Calculated properties

HSE06 gives MoBiAs (C2/m) a theoretical band gap Eg of 0.0 eV.
r²SCAN gives NiAgCu3 (Imm2) (-3% (001) biaxial strain) an a of 2.623 Å, a cell parameter along the b axis of 3.201 Å, a cell length c of 14.65 Å, a mass per unit volume of 9.647 g/cm^3, a mean nearest-neighbour distance of 2.479 Å and a smallest first-neighbour distance of silver of 2.623 Å.
LDA predicts that CdAu2Ag6Zn3 (C2/m) has a formation energy of -0.1 eV atom⁻¹.
r²SCAN predicts that SrPdPt2O6 (Cmmm) (+1.5% biaxial strain in the (100) plane) has a longest Pd–X distance (X = first-shell neighbor) of 2.037 Å and an out-of-plane strain ε⊥ for the (100) orientation of -1.128 %.
r²SCAN predicts that PbSi4C5 (Imm2) has a lowest optical phonon frequency at Γ (imaginary shown as negative) of 124.1 cm⁻¹, a κl,avg (300 K) of 112.8 W/m·K and an orientation-averaged phonon thermal conductivity at 300 K for isotopically pure material of 121.0 W/m·K.
GFN1-xTB (tight binding) gives SnGeSi6 (P-42m) (-2.4% biaxial strain in the (001) plane) (remark: without LO-TO splitting) a highest-frequency Γ mode without LO–TO splitting of 462 cm⁻¹.
N12 gives Hf3Zr3AuSn (R3) an average volume per atom of 21 A^3/atom.
LDA gives InAl3P3Sb (P3m1) a Debye temperature derived from elastic moduli of 375.3 K.
HSE06 gives Rb2PdF5 (P4/mmm) a formation energy of -2.2 eV atom⁻¹.
PBEsol gives TiPtCu2 (Cmcm) a lowest optical phonon frequency at Γ (imaginary shown as negative) of 71.59 cm⁻¹, an electron-phonon coupling parameter of 0.473 and an electronic mean free path ℓ at 300 K of 3.001 nm.
LDA predicts that BaAuCu (P-6m2) has a formation energy of -0.4 eV atom⁻¹.
PET-OMAD-S (machine-learned potential) predicts that AlN (P4_2/mnm) has a VRH shear modulus G of 92.02 GPa, a Young's modulus (Voigt–Reuss–Hill average) of 236.4 GPa, an elastic constant C11 of 244.8 GPa, an elastic constant C12 of 141.5 GPa, an elastic constant C13 of 129.0 GPa and an elastic constant C33 of 382.9 GPa. Measurements on AlN (P63mc) find a shear modulus of 126 GPa (ceramic, hot-pressed) and a Young's modulus of 330 GPa (commercial ceramic).
PBEsol predicts that BaHOCl (P6_3mc) has an average volume per atom of 21 A^3/atom.
r²SCAN gives V2Mn (I4/mmm) (remark: without LO-TO splitting) a highest-frequency Γ mode without LO–TO splitting of 370 cm⁻¹.
HSE06 predicts that Ag3VTe4 (P-43m) (+2% (110) biaxial strain) has a theoretical band gap Eg of 1.3 eV.
PET-MAD-S 1.6 (machine-learned potential) gives BaBiBS4 (C2/m) an average volume per atom of 26 A^3/atom. In experiments on it, the volume is 24.76 Å³/atom (293 K, diffraction).
HSE06 gives Y2SnMoO8 (I-4) (remark: without LO-TO splitting) a highest-frequency Γ mode without LO–TO splitting of 899 cm⁻¹.
MS1 gives MgCdSTe (R3m) an average volume per atom of 29 A^3/atom.
PBEsol gives Pb5Si2C (P3m1) (remark: doubtful) a N(E) within ~0.2 eV of EF of 0.404 states/eV per atom.
r2SCAN+rVV10 gives BiNbO4 (I4_1/a) a directional harmonic mean hole mass ⟨1/mh*⟩⁻¹ of 1.234 m0.
r2SCAN+D3(BJ) gives 3R-MoSe2 (uniaxially strained by -1% along [11-20]) a lowest optical phonon frequency at Γ (imaginary shown as negative) of 171.2 cm⁻¹.
r2SCAN+SOC predicts that HfZr2 (P6/mmm) (-1.5% (0001) biaxial strain) has an average volume per atom of 22 A^3/atom.
PBEsol predicts that AlGaAsSb (R3m) has a lowest optical phonon frequency at Γ (imaginary shown as negative) of 49.46 cm⁻¹, a κl,avg (300 K) of 22.70 W/m·K, a κL perpendicular to c at 300 K of 22.67 W/m·K, a lattice thermal conductivity in the c direction at 300 K of 22.78 W/m·K and an orientation-averaged phonon thermal conductivity at 300 K for isotopically pure material of 23.08 W/m·K.
HSE06 predicts that TaTiMo2Si4 (Pm) (remark: doubtful: it includes the strain energy of another functional's geometry) has a formation energy of -0.5 eV atom⁻¹.